| Formula | Symmetry | Case | measured | Method | Remark | Result |
|---|---|---|---|---|---|---|
| Zn2(HPO3)2·5H2O | P-1 | - | - | HSE06, on the structure from r2SCAN, of the electrons alone, at long wavelengths | - | optical birefringence from the HSE06 hybrid functional 0.020; HSE06 refractive index 1.511 |
| langbeinite-type K2Mg2Be3F12 | - | - | volume 12.67 Å³/atom (diffraction) | r2SCAN meta-GGA | - | atomic volume 13 A^3/atom |
| KSrAu2Sb2 | P-6m2 | - | - | r2SCAN+rVV10 | - | mass per unit volume 7.14 g cm⁻³; signed distance to the hull of all other phases (positive above) 10 meV atom⁻¹; cohesive energy Ec 3.40 eV/atom; DOS(EF) 0.36 per eV per atom |
| NaPH2S4 | P2_1 | - | - | r2SCAN+rVV10 | - | net magnetic moment μ 0.0 μB per atom |
| BaCuAu | P6_3/mmc | wavelength: 633, thickness: 10 | - | r2SCAN, for the best-conducting or the mean polarisation | above a zero of ε1 at 1.27 eV that is too damped to count | lowest plasmon energy (best-conducting or mean polarization) 7.50 eV |
| Mg2TaN3 | Imm2 | - | - | r2SCAN meta-GGA | - | net magnetic moment μ 0.0 μB per atom |
| orthorhombic HgO | - | - | - | r2SCAN meta-GGA | - | r2SCAN electronic dielectric constant 5.56 |
| KNaSO4 | P3m1 | - | - | r2SCAN meta-GGA | without LO-TO splitting | highest optical phonon frequency at Γ 1212 1/cm |
| Sr2C7P | P-1 | - | - | r2SCAN meta-GGA | - | mass per unit volume 3.11 g cm⁻³; cohesive energy Ec 6.38 eV/atom; DOS(EF) 0.21 per eV per atom |
| Li2Al2SiS6 | Fdd2 | - | - | HSE06 hybrid DFT | - | calculated Eg^dir 4.75 eV |
| hollandite TiO2 | - | - | TiO2 (anatase, I41/amd): smallest direct gap 3.5 eV | HSE06 hybrid DFT | - | calculated Eg^dir 4.27 eV |
| BaMn2Sb2 | P-3m1 | - | - | r2SCAN meta-GGA | - | conduction-band density of states effective mass 1.81 m_0; smallest principal value of the conduction-band effective mass tensor 0.56 m_0; heaviest principal electron mass 1.20 m_0; energy separation to the next conduction band at the CBM 1.05 eV; m*_DOS,h 0.87 m_0; hole effective mass in the lightest direction 0.32 m_0 |
| KCuTe | P6_3/mmc | temperature: 600, doping: 20 | - | r2SCAN meta-GGA | - | n-type conductivity mass at 600 K and a doping level of 10²⁰ cm⁻³ 0.31 m_0; n-type Fermi surface complexity factor Nv*K* at 10²⁰ cm⁻³ and 600 K 1.8; best-axis power factor S²σ at optimal electron doping at 600 K for a relaxation time of 10 fs 51.1 μW/(cm K²); inertial (conductivity) effective mass at 600 K with 10²⁰ holes/cm³ 0.44 m_0; Fermi surface complexity factor at 600 K for a hole concentration of 10²⁰ cm⁻³ 2.1; (S²σ)_max for hole doping along the highest-PF axis (CRTA, τ = 10 fs, T = 600 K) 30.7 μW/(cm K²) |
| PuCo3B2 | P6/mmm | - | - | r2SCAN meta-GGA | - | formation energy -0.3 eV/atom |
| VB2 | I4_1/amd | - | VB2 (P6/mmm): resistivity 13 μΩ cm | r2SCAN meta-GGA | - | room-temperature resistivity 13 μΩ cm |
| Ba3HfO5 | P4/mmm | - | - | r2SCAN+rVV10 | - | calculated E_gap 3.0 eV |
| Ca2NH | Fd-3m | - | - | HSE06 hybrid DFT | - | net magnetic moment μ 0.0 μB per atom |
| CaNbO2N | Cc | - | CaNbO2N (perovskite, Pnma): band gap 2.0 eV | HSE06 hybrid DFT | - | calculated E_gap 3.3 eV |
| SbSeI | Pnma | - | volume 31.15 Å³/atom (diffraction) | HSE06+D3 | - | atomic volume 29 A^3/atom |
| Ac2O3 | P-3m1 | - | - | a calculation of effective masses (r2SCAN on HSE06's structure, without spin-orbit coupling) | - | hole effective mass in the lightest direction 1.43 m_0; highest hole effective mass in any crystal direction 2.20 m_0; energy separation to the next band at the valence band maximum 0.28 eV; min[E_CB2(k) − E_CB1(k)] for k near the CBM (r2SCAN) 1.45 eV; minimum energy spacing between the highest and second-highest valence bands near the band edge 0.06 eV |
| Li5Cu2Si2 | P-3m1 | - | - | r2SCAN+rVV10 | - | mass per unit volume 3.05 g cm⁻³; signed distance to the hull of all other phases (positive above) -18 meV atom⁻¹; cohesive energy Ec 3.16 eV/atom; DOS(EF) 0.13 per eV per atom |
| antiperovskite Ca3SnO | Pm-3m | - | volume 22.59 Å³/atom (diffraction) | r2SCAN+rVV10 | - | atomic volume 22 A^3/atom |
| TlBa2Nb3O10 | P4/mmm | - | - | r2SCAN meta-GGA | - | minimum CB to CB+1 separation ΔE_min around the CBM 0.48 eV; minimum energy spacing between the highest and second-highest valence bands near the band edge 0.00 eV; splitting between the spin-up and spin-down conduction band minima 0.00 eV; depth of the highest opposite-spin valence state below the valence band maximum 0.00 eV |
| Lu2(CN2)Cl4 | C2/m | - | - | r2SCAN+D4 | - | formation energy -1.8 eV/atom |
| SrPdCl6 | F-43m | - | - | HSE06 hybrid DFT | - | calculated Eg^dir 1.95 eV |
| KAsBr6 | R-3 | - | - | r2SCAN+rVV10 | - | net magnetic moment μ 0.0 μB per atom |
| ScHfC2 | R-3m | - | - | r2SCAN meta-GGA | - | line resistivity at 8 nm linewidth and 300 K (square cross-section, r2SCAN) 19.7 μΩ cm |
| tetragonal beta-Bi2O3 | - | - | - | r2SCAN meta-GGA | - | electronic dielectric constant 5.97 |
| Cu2C6N5H4Br | Cc | - | - | r2SCAN+rVV10 | - | mass per unit volume 2.91 g cm⁻³; signed distance to the hull of all other phases (positive above) 268 meV atom⁻¹; cohesive energy Ec 4.90 eV/atom |
| AcCd3N3 | P6_3/mmc | - | - | HSE06 hybrid DFT | - | formation energy 0.0 eV/atom |
| SrPd3H2 | R-3m | - | - | phonons alone in r2SCAN, at 300 K | - | r2SCAN electron mean free path at 300 K 19.0 nm |
| ThAlSi2 | P-3m1 | - | - | DFT (PBEsol) | - | relative temperature coefficient of the electron-phonon resistivity, d(ln ρ)/dT, at 300 K 0.39 % per K |